[LDA] rhombohedral copper chromium diselenide (space group R3m, no. 160): lattice constant a = 3.638 Å, c-axis length = 18.57 Å, theoretical density = 6.399 g/cm^3, ⟨dNN⟩ = 2.358 Å, smallest interatomic separation = 2.286 Å [expt.: a = 3.677, c = 19.38 Å (X-ray powder diffraction)]
[PBEsol] orthorhombic NbTaN2 (space group Cmc2_1, no. 36), Ti on the Ta site (Ti_Ta), sublattice concentration 1/8: substitution energy = -0.55 eV
[LDA] trigonal AlScSe3 (space group P3m1, no. 156): B0 = 41 GPa
[PBE] triclinic Pt2Pd4La9 (space group P1, no. 1) (remark: doubtful: it includes the strain energy of another functional's geometry): ΔH_mix relative to La3Pt2 (R-3) and La3Pd2 (R-3) = -1.701 meV atom⁻¹
[LAK] rocksalt aluminum nitride(110) surface, 4.3 Å thin film: E_vac − E_CBM = 4.38 eV [expt.: AlN (P63mc): electron affinity = 1.9 eV]
[HSE06@PBE] trigonal ZnMgO2(11-20) surface (space group P3m1, no. 156), 6.6 Å thin film: theoretical minimum direct band gap = 3.923 eV [expt.: ZnMgO2 (alloy, P63mc): band gap = 4.5 eV (film)]
[r²SCAN] hexagonal niobium disulfide (space group P6_3mc, no. 186), two-dimensional crystal, 4-layer slab: average DOS within approximately ±0.2 eV of the Fermi level = 0.549 states/eV per atom
[MACE-MPA-0 (machine-learned potential)] tetragonal CuPd3 (space group I4/mmm, no. 139): ΔHf = -0.06 eV per atom
[PBEsol] InAl2N3 (space group Cmc21), neutral In-on-Al antisite (site 1 of 2), 24-atom cell, from the pure elements (remark: doubtful: it relaxed to a cell whose proportions differ from the given one's by over 8%): formation energy = 3.30 eV
[r2SCAN+D3(BJ)] beta-indium monoselenide: lattice constant a = 4.022 Å, c-axis length = 16.95 Å [expt.: a = 4, c = 16.62 Å (powder, X-ray diffraction)]
[PET-OMAD-S (machine-learned potential)] LaCuOTe (space group P4/nmm): V/N = 19.6 Å³ per atom
[PBE] tetragonal Al3Co3Ti2 (space group P-4m2, no. 115), neutral vacant Ti site (Va_Ti) (next to 8 Al and 4 Co), 32-atom cell, chemical potentials of the pure elements: formation energy = 1.17 eV
[PET-OMAD-S (machine-learned potential)] InBi (space group P4/nmm), (100) surface, 12.2 Å film: surface energy σ = 0.43 J/m^2
[PBE] GeSiCSn (space group P3m1), (11-20) surface, 3.7 Å film: ionization energy = 4.69 eV
[PBE] orthorhombic ZnCdF4(010) surface (space group Cmmm, no. 65), 14.0 Å thin film (remark: doubtful: it includes the strain energy of another functional's geometry): surface energy σ = 0.47 J/m^2
[r²SCAN] tetragonal Zr2GeSiO8 (space group I-4, no. 82), neutral vacant O site (Va_O) (next to 1 Ge), 24 atoms/cell: theoretical largest energy gap near the Fermi level = 3.248 eV, theoretical energy gap between occupied and unoccupied states = 3.248 eV